DFT results

## AlP (R-3m)
PET-OMat-S+D3(BJ) (machine-learned potential) results
formation energy per atom: -0.30 eV/atom
experiment: AlP (F-43m): formation enthalpy -166.5 kJ/mol (single crystal, 298 K)

## rhombohedral GeSi$_{2}$C$_{2}$ (No. 160)
PET-OMat-S (machine-learned potential) results
remark: doubtful: it includes the strain energy of another functional's geometry
formation energy per atom: 0.60 eV/atom

## orthorhombic HCoS$_{2}$ (No. 63)
DFT (LDA) results
formation energy per atom: -0.50 eV/atom

## rhombohedral calcium subnitride (No. 166)
DFT-PBEsol results
formation energy per atom: -1.06 eV/atom

## CoPtNiSi6 (P3m1)
DFT (LDA) results
remark: doubtful: it includes the strain energy of another functional's geometry
formation energy per atom: -0.52 eV/atom

## SiGe (P3m1)
DFT-PBEsol results
formation energy per atom: 0.03 eV/atom

## AuIn3 (P4/mmm)
DFT-PBEsol results
remark: doubtful: it includes the strain energy of another functional's geometry
formation energy per atom: -0.06 eV/atom

## tetragonal gold dioxide (No. 136)
DFT (LDA) results
formation energy per atom: -0.05 eV/atom

## monoclinic AlGa$_{2}$NAs$_{2}$ (No. 6)
DFT-r2SCAN results
formation energy per atom: -0.39 eV/atom

## monoclinic Mn$_{3}$Cr$_{3}$P$_{2}$ (No. 5)
DFT-PBE results
formation energy per atom: -0.37 eV/atom

## SrCaZr2O6 (P4/mmm)
SevenNet-0+D3(BJ) (machine-learned potential) results
formation energy per atom: -3.23 eV/atom

## rhombohedral ordered Mg$_{0.75}$Zn$_{0.25}$S (No. 166)
rev-vdW-DF2 results
formation energy per atom: -1.32 eV/atom

## monoclinic NiPdGeSi (No. 6)
DFT-PBE results
formation energy per atom: -0.44 eV/atom

## tetragonal Fe$_{4}$HoP$_{2}$ (No. 136)
DFT-PBE results
formation energy per atom: -0.71 eV/atom

## Na2LiNbO4 (P-6m2)
DFT-PBE results
formation energy per atom: -1.86 eV/atom

## orthorhombic sodium magnesium trifluoride (No. 62)
DFT (LDA) results
remark: doubtful: it includes the strain energy of another functional's geometry
formation energy per atom: -3.48 eV/atom
experiment: formation enthalpy -1716 kJ/mol (298 K)

## monoclinic Sn$_{2}$PbBaO$_{6}$ (No. 8)
DFT (LDA) results
remark: doubtful: it includes the strain energy of another functional's geometry
formation energy per atom: -2.13 eV/atom

## CuSnO2 (P4mm)
MACE-MPA-0 (machine-learned potential) results
remark: doubtful: it includes the strain energy of another functional's geometry
formation energy per atom: -0.95 eV/atom

## trigonal ordered Cd$_{0.375}$Mg$_{0.625}$S (No. 156)
DFT-PBE results
formation energy per atom: -1.21 eV/atom

## Hf3P2S3 (P-62m)
PET-OMat-S (machine-learned potential) results
formation energy per atom: -1.13 eV/atom

## tetragonal HgMnTe$_{2}$ (No. 115)
DFT-PBEsol results
remark: not the ground state
formation energy per atom: -0.01 eV/atom

## cubic perovskite HgCsF$_{3}$
DFT-PBEsol results
formation energy per atom: -2.02 eV/atom

## Ga5BN4P2 (P3m1)
DFT-PBEsol results
formation energy per atom: -0.40 eV/atom

## tetragonal Hf$_{5}$Te$_{4}$ (No. 87)
DFT-PBEsol results
formation energy per atom: -0.71 eV/atom